Simulation summary

Ti2GaAl [Cmmm]
functional: PBE
compression modulus: 115 GPa

CoNiSi [F-43m]
functional: PBE
formation energy: 0.0 eV per atom

RbCuTiN2 [P-4m2], +1.5% uniaxial strain along [100]
functional: PBEsol
reciprocal of the direction-averaged inverse hole effective mass: 1.256 m0
energy relative to the unstrained structure: 1.639 meV atom⁻¹
uniaxial stress σ (positive in tension): 2.208 GPa

Hf2Zr2NbN5 [R3m]
functional: PBE
calculated band gap: 0.0 eV

Al2AsSb [R3m], -1.6% biaxial strain in the (0001) plane
functional: PBE
lattice strain perpendicular to the (0001) planes: 0.818 %

CSi4 [R3m]
functional: optB88-vdW
density of states N(E) averaged over approximately E_F ± 0.2 eV: 0.139 states/eV per atom

PbTi2SnS6 [P4/mmm]
functional: PBEsol
atomic volume: 21 Å^3/atom

In6PNAs4 [Pmm2], -2.4% biaxial strain in the (001) plane
functional: PBEsol
energy relative to the unstrained structure: 7.807 meV atom⁻¹
mean biaxial stress (tension positive): -2.071 GPa

GeSi6C [Pm], +3% biaxial strain in the (010) plane
functional: PBEsol
calculated band gap: 0.0 eV

Pd4GeSi3 [Pmc21]
functional: SevenNet-0 (machine-learned potential)
remark: doubtful: it relaxed to a cell whose proportions differ from the given one's by over 8%
compression modulus: 130 GPa

K2Mn2O3 [P21/c]
functional: PBE+U
formation energy: -1.8 eV per atom

Eu5NiPb3 [P63/mcm]
functional: PBE+U
atomic volume: 33 Å^3/atom

rock-salt NaBr, +2.4% biaxial strain in the (001) plane, other dimensions held
functional: r2SCAN+rVV10
remark: doubtful; without LO-TO splitting
top zone-centre optical mode: 186 cm^-1
experiment: NaBr (Fm-3m): highest zone-centre phonon 135 cm⁻¹ (film, far-infrared transmission)

VPtS2Se2 [P-3m1]
functional: revPBE
remark: doubtful: it includes the strain energy of another functional's geometry
formation energy: -0.4 eV per atom

HfSnSi2O8 [I-4m2], -1.5% uniaxial strain along [001]
functional: MACE-MPA-0 (machine-learned potential)
atomic volume: 11 Å^3/atom

TiMoN2 [P3m1]
functional: r2SCAN
density of states N(E) averaged over approximately E_F ± 0.2 eV: 0.397 states/eV per atom
Fermi-surface average of v_F: 2.543 10⁵ m/s

BiVO4 [Cmmm]
functional: PBE
formation energy: -1.6 eV per atom

GeSi5N8 [Pm], -0.75% biaxial strain in the (100) plane
functional: GFN1-xTB (tight binding)
electron effective mass m*: 0.89 m0

Al8As7Sb [Pm]
functional: TPSS
reciprocal of the direction-averaged inverse hole effective mass: 0.317 m0

Tl2Y2S3O [Pm], +2% biaxial strain in the (001) plane, other dimensions held
functional: PBE
remark: doubtful
electron effective mass m*: 0.73 m0

CoPdSi4 [R-3m], -1% uniaxial strain along [0001]
functional: r2SCAN
a-axis lattice constant: 3.857 Å
lattice constant c: 39.21 Å
ρ_calc: 5.476 g/cm³
mean nearest-neighbour distance: 2.321 Å
d_min(Co–first shell): 2.214 Å
longest Co–neighbour distance in the first coordination sphere: 2.358 Å

ScTiO3 [R-3c]
functional: PBE
net spin moment: 0.2 μ_B/atom

NbWTe4 [P-6m2]
functional: rev-vdW-DF2
atomic volume: 26 Å^3/atom

AgAlSSe [Cc], +1.5% biaxial strain in the (010) plane, other dimensions held
functional: PBEsol+D3(BJ)
calculated smallest direct gap: 1.447 eV